Calculated properties

formula  space group  system  method  remark  volume per atom [Å3/atom]  experiment
Co2GaAl2  No. 156  -  PBE  -  13.7  -
ordered Ba0.5Sr0.5Si2  No. 119  +0.75% (001) biaxial strain  PET-OMAD-S (machine-learned potential)  -  23.7  -
romarchite (tin monoxide)  -  +1.6% (001) biaxial strain  PBE+D3(BJ)  -  17.8  unstrained SnO (P4/nmm): volume 17.46 Å³/atom (diffraction)
RuNiGe4  No. 166  -  PET-OMat-S (machine-learned potential)  -  16.6  -
Hg3Sb  No. 47  at p = 2 GPa  SCAN  -  24.5  -
zirconium dioxide  No. 60  -  CHGNet 0.3.0 (machine-learned potential)  -  13.0  ZrO2 (P21/c): volume 11.88 Å³/atom (diffraction)
WTiSi2  Pmm2  -  PBEsol  -  14.4  -
Mg3CO  Cmme  at 8 GPa  MACE-MPA-0 (machine-learned potential)  -  12.8  -
epsilon-iron  -  +0.75% (10-10) biaxial strain  PBE  doubtful  10.3  unstrained Fe (Im-3m): volume 11.78 Å³/atom (diffraction)
PbCoF5  P21/c  -  PBE+U  -  16.3  -
HfTiSn3S5Se5  No. 156  -  MACE-MPA-0+D3(BJ) (machine-learned potential)  -  22.9  -
ordered ZnSe0.5Te0.5  No. 156  -  RPBE  -  27.7  -
MgHg2STe2  No. 156  -  r²SCAN  -  31.5  -
Ta5NbN6  No. 174  +1.2% [11-20] uniaxial strain  PET-OMAD-S (machine-learned potential)  -  11.3  -
W3MoSi8  C2/m  +1.5% biaxial strain in the (010) plane  PET-OMat-S (machine-learned potential)  -  14.0  -
L12 PdCu3  -  -  PBE  -  12.9  volume 12.56 Å³/atom (diffraction)
MoNiGeSi  No. 11  -  PET-OMat-S (machine-learned potential)  -  14.5  -
ordered Ge1.5Sn1.5N4  No. 5  -  PBEsol  -  12.9  -
CsLi2CuO2  No. 139  -  AM05  -  14.4  -
ordered Ge0.5Sn0.5O2  No. 65  +3% [010] uniaxial strain  LDA  -  10.6  -
SnZrO3  No. 221  -  SCAN  -  14.2  -
HFeO2  Pmn21  +1.6% biaxial strain in the (001) plane  SevenNet-l3i5 (machine-learned potential)  -  8.8  unstrained HFeO2 (Cmc21): volume 9.32 Å³/atom (diffraction)
ordered Ge0.5Si2.5N4  No. 6  +1.5% [010] uniaxial strain  GFN1-xTB (tight binding)  -  11.7  -
Bi4S3Te3  Cm  +1.6% biaxial strain in the (100) plane  PET-OMat-S+D3(BJ) (machine-learned potential)  -  29.7  -
MgPbBi2  No. 123  +1.2% (001) biaxial strain  PET-OMAD-S (machine-learned potential)  -  28.5  -
K4PbO4  No. 2  at p = 1.5 GPa  PBEsol  -  19.7  K4PbO4 (P-1) at ambient pressure: volume 20.79 Å³/atom (diffraction)
TaNiGa2  I4/mmm  -  PBEsol  -  14.5  -
matlockite-type BaFBr  No. 129  +2.4% [110] uniaxial strain  PBEsol  -  24.6  unstrained BaFBr (P4/nmm): volume 25.20 Å³/atom (diffraction)
TaNb5Sb6  Cm  -  SevenNet-0 (machine-learned potential)  doubtful: it relaxed to a cell whose proportions differ from the given one's by over 8%  21.7  -
SnGeSSe  No. 160  -  LDA  -  22.3  -
TiSiN2O  P21  +3% biaxial strain in the (001) plane  LDA  -  14.2  -
Pb5SSe2Te2  R3m  -  PBEsol  -  29.7  -